First-principles data

AlGa₂N₃ (space group I4̄m2) (uniaxial strain ε = -0.8% along [110]) was studied in DFT (r2SCAN), where its E_strained − E_unstrained equals 0.442 meV atom⁻¹ and its uniaxial tensile stress (negative in compression) equals -1.458 GPa. Within r2SCAN+rVV10, ordered Hf₀.₅Zr₀.₅Ni₂Al (space group P6̄m2) is found to have a volume per atom of 14.2 Å³/atom. Within r2SCAN+rVV10, Al₆Ge₅ (space group R3̄c) is found to have a theoretical energy gap of 0.67 eV. lead metasilicate (PbSiO₃) (space group Pm3̄m) was studied in DFT (LDA), where its ε(0) equals 54.5. Measurements on unstrained MgSe (NaCl type, Fm-3m) find a = 5.451 Å. Measurements on unstrained MgSe (rock salt, Fm-3m) find a density of 4.21 g/cm³. rock-salt MgSe (space group Fm-3m) (-3% uniaxial strain along [111]) was studied in DFT (r2SCAN), where its length of lattice vector a equals 5.443 Å, its ρ equals 4.258 g/cc, its mean distance to the closest neighbouring atom equals 2.721 Å, its shortest center-to-vertex distance in the Se coordination polyhedron equals 2.721 Å, its longest Se–neighbour distance in the first coordination sphere equals 2.721 Å and its mean strain normal to the load axis equals 0.673 %. Sc₂SbAsSe₆ (space group Pm) was studied in WC, where its volume per atom equals 25.0 Å³/atom. Ta₂CN (space group P3m1) (under biaxial strain of -3% in the (0001) plane) was studied in DFT (r2SCAN), where its softest optical mode frequency at q = 0 (negative if unstable) equals 75.55 cm^-1. In the lab, unstrained PtNi (disordered, Fm-3m) shows a saturation moment per atom of 0.25 μB (disordered, vibrating sample magnetometer). Within DFT (r2SCAN), PtNi (space group P4/mmm) (keeping the RuPt lattice) is found to have a net spin moment of 0.67 μ_B/atom. Within DFT (PBEsol), Al₇Hf (space group Fm3̄m) (remark: without LO-TO splitting) is found to have a highest Γ-point phonon frequency of 334 cm^-1. Within MACE-MPA-0 (machine-learned potential), Zn₃MnSe₄ (space group P4̄2m) is found to have an isotropic shear modulus μ (Hill approximation) of 20.50 GPa, a VRH Young's modulus of 54.67 GPa, a maximum zone-centre vibrational frequency of the computational cell of 235.2 cm^-1, a Hill-averaged Poisson ratio of 0.333, a longitudinal wave speed cL in a polycrystal of 4.102 km s⁻¹ and a shear sound speed (polycrystalline) of 2.051 km s⁻¹. Within AM05, Ga₂Zr₆P (space group P6̄2m) is found to have a theoretical energy gap of 0.00 eV. AlNaSiSe₄ (space group I4̄) was studied in AM05, where its reciprocal of the direction-averaged inverse hole effective mass equals 1.251 m0. Within DFT (PBEsol), Ti₂GeN (space group R3̄m) is found to have a softest optical mode frequency at q = 0 (negative if unstable) of 123.3 cm^-1. TaBa₂RbO₅ (space group Immm) was studied in hybrid DFT (HSE06) (remark: without LO-TO splitting), where its highest Γ-point phonon frequency equals 693 cm^-1. ordered Hg₀.₂₅Zn₀.₇₅Se₀.₂₅Te₀.₇₅ (space group P3m1) was studied in B1WC, where its theoretical energy gap equals 0.72 eV. Cd₆S₅Se (space group P3m1) was studied in PET-MAD-S 1.6 (machine-learned potential), where its volume per atom equals 25.9 Å³/atom. When unstrained Sb2Se3 (Pnma) is measured, the volume is 26.92 Å³/atom (diffraction). orthorhombic antimony triselenide (under biaxial strain of -2% in the (100) plane) was studied in rVV10, where its volume per atom equals 28.4 Å³/atom. In₄Ba₃O₉ (space group R3̄) was studied in hybrid DFT (HSE06), where its theoretical energy gap equals 3.08 eV. Within DFT (r2SCAN), K2LiIrBr6 (space group P-3m1) is found to have a ρ of 4.200 g/cc, a mean distance to the closest neighbouring atom of 2.712 Å, a length of lattice vector a of 7.303 Å, a cell length c of 6.478 Å and an average distance from the K site to its 18 nearest neighbors of 4.039 Å. ordered Ba₀.₅Ca₀.₅ (space group Fd3̄m) was studied in DFT (r2SCAN) (remark: doubtful), where its D(E) averaged from about 0.2 eV below to about 0.2 eV above EF equals 1.164 states/eV per atom and its average Fermi velocity equals 2.314 10⁵ m/s. As measured, PtSe2 (P-3m1) has a volume of 20.18 Å³/atom (diffraction). Within DFT (PBEsol), platinum diselenide (PtSe₂) (space group Pnnm) is found to have a volume per atom of 20.5 Å³/atom. Within DFT (PBEsol), AuCu₄Sc (space group F4̄3m) is found to have a volume per atom of 13.5 Å³/atom. Within DFT (PBEsol), stannite-type silver zinc tin sulfide is found to have a softest optical mode frequency at q = 0 (negative if unstable) of 44.37 cm^-1. CuPdV₂ (space group P4/mmm) (keeping the V₂NiCu lattice) was studied in DFT (r2SCAN), where its basal-plane ρe-ph at 300 K equals 16.43 μΩ cm, its ρc (phonon-limited, 300 K) equals 26.81 μΩ cm, its electron-phonon coupling constant λ equals 0.550 and its electron MFP at 300 K equals 4.074 nm.